InBiSrBaO6 (F-43m), (210) facet by DFT-r2SCAN (remark: perhaps lowered by a distortion) => surface energy 1.2 J/m²
AuLa4LiO8 (Cmmm) by G0W0 with spin-orbit coupling => calculated bandgap energy 3.8 eV
BeZnSi2N4 (I-4), (101) facet by DFT-r2SCAN (remark: may be polar) => surface energy 3.0 J/m²
ZrW2O8 (C2/c) by DFT-r2SCAN => bulk modulus B0 99 GPa [expt.: ZrW2O8 (alpha, cubic, P213): bulk modulus 75.5 GPa (single crystal, 300 K, pulse-echo ultrasound)]
InLaSrO4 (Pnma) by DFT-HSE06 => calculated bandgap energy 4.2 eV
Zn3TeS2 (Cc), interstitial Fe atom (Fe_{i}) by r2SCAN, against HSE06's band edges => depth of the donor charge transition level from the CBM 0.58 eV, distance of the deepest charge transition level from the closer band edge 0.58 eV
Sr5Ta4O15 (P-3m1) by a search for hops corrected in HSE06 (with a learned potential, which alone relaxed some or all structures) => HSE06 diffusion barrier for interstitial copper along the most favourable path 0.961 eV
Ba6GeO2 (C2/m) by r2SCAN+rVV10 (remark: the magnetic order is undecided) => largest site-resolved magnetic moment 0.05 μ_B, magnetisation μ0M 0.00 T, abs(P(EF)) 69 %
pyrochlore Ir2Cd2O7 by r2SCAN+rVV10 => mass per unit volume 9.33 g cm⁻³, energy relative to competing phases -64 meV atom⁻¹, atomization energy per atom 4.52 eV/atom, DOS at EF 0.44 per eV per atom
Zr2MoPd (P4/mmm) by r2SCAN+rVV10 => E_form -0.4 eV/atom
TlBSe3 (Cc) by DFT-HSE06 => calculated direct band gap 2.19 eV, calculated fundamental gap including spin–orbit effects 1.57 eV
Cu2RhHf (I4/mmm), (111) facet by DFT-r2SCAN => work function 4.3 eV
barium cadmium tantalate (P-3m1) by DFT-r2SCAN => mass per unit volume 7.84 g cm⁻³, energy relative to competing phases -49 meV atom⁻¹, atomization energy per atom 6.31 eV/atom
ordered Hg0.25Zn0.75Se (P-43m) by DD-RSH-CAM with spin-orbit coupling => calculated bandgap energy 1.9 eV
B20 rhodium silicide (P213) by DFT-r2SCAN => E_form -0.8 eV/atom [expt.: formation enthalpy -122.17 kJ/mol]
ZnSiAsP (I212121) by DFT-r2SCAN => hydrogenic donor binding energy 37.5 meV, aB* of a hydrogen-like donor 16.0 Å, static dielectric constant for point-charge screening 11.9
AgTaN2 (I-42d) by DFT-r2SCAN => elastic shear modulus 29 GPa, Young modulus 80 GPa
Ga3Fe5Ge2 (Cmcm), (110) facet by DFT-r2SCAN => surface energy 1.5 J/m²
ZrSi (Fm-3m) by DFT-r2SCAN => mean atomic volume 20 Å^3/atom [expt.: ZrSi (Cmcm): volume 17.49 Å³/atom (diffraction)]
PtAgBi2 (P-3m1), (02-21) surface by DFT-r2SCAN => surface energy 0.6 J/m²
V3Ta2Si3 (Ibam) by DFT-r2SCAN => magnetic moment 0.0 μ_B/atom
MoMg3O6 (R-3) by DFT-HSE06 => calculated direct band gap 3.94 eV
BeAg2SiO4 (I-4), (101) facet by DFT-r2SCAN (remark: may be polar) => surface energy 0.9 J/m²
Al15PdY16O48 (P-1) by DFT-PBEsol (remark: the magnetic order is undecided) => magnetic moment 0.0 μ_B/atom
FeMn7 (Fm-3m) by DFT-r2SCAN => elongation of the Wulff polyhedron 1, flatness of the minimum-surface-energy crystal shape 1, average surface energy γ_avg of the Wulff particle 1.903 J/m², energy of formation of a 5 nm nanocrystal 0.256 eV/atom, Wadell sphericity of the Wulff polyhedron 0.97
RhW5Ta6 (Immm) by r2SCAN+rVV10 => bulk modulus B0 264 GPa
Cu3PtLa2 (Fmmm) by DFT-r2SCAN => mass per unit volume 8.71 g cm⁻³, energy relative to competing phases 26 meV atom⁻¹, atomization energy per atom 4.71 eV/atom, DOS at EF 0.78 per eV per atom
Al3FeSi2 (Pbcn), (110) facet by the study of adsorption in HSE06 (starting from r2SCAN's structures) (remark: on one of two sides that nearly tie) => HSE06 ΔE_ads(Cl) -1.622 eV
Al2CuS4 (Fd-3m) by DFT-r2SCAN => E_form -1.0 eV/atom
RhMg2 (I4/mmm) by r2SCAN+rVV10 => elongation of the Wulff polyhedron 1, flatness of the minimum-surface-energy crystal shape 2.14, percentage area of the main crystallographic form in the equilibrium habit 39 %, average surface energy γ_avg of the Wulff particle 1.18 J/m², energy of formation of a 5 nm nanocrystal -0.228 eV/atom, Wadell sphericity of the Wulff polyhedron 0.85
chalcopyrite magnesium germanium phosphide, (110) facet by DFT-r2SCAN => semilocal EA 3.79 eV, IE (semilocal DFT) 5.52 eV
Sn2Ni2NbSc (I-42d), (211) facet, spin-paired calculation by DFT-r2SCAN (remark: may be polar) => surface energy 2.1 J/m²